Simulation summary

Within HSE06@PBE, cubic cesium lead tribromide (space group Pm-3m) is found to have a computed band gap of 2.14 eV.
Cd2GeSiN4 (space group I-42m) (constrained to the Zn2GeSiN4 lattice) was studied in DFT-LDA (remark: doubtful), where its harmonic mean of the directional hole effective masses equals 1.820 m_e.
In the lab, YNi2 (Fd-3m) shows a volume of 15.36 Å³/atom (diffraction). Within r²SCAN, MgCu2-type YNi2 is found to have an average volume per atom of 15.0 Å³/atom.
In experiments on Sr2RuO4 (I4/mmm) at ambient pressure, the volume is 13.55 Å³/atom (100 K, diffraction). Within SOGGA, distrontium ruthenate (space group I4/mmm) (at p = 15 GPa) is found to have an average volume per atom of 12.2 Å³/atom.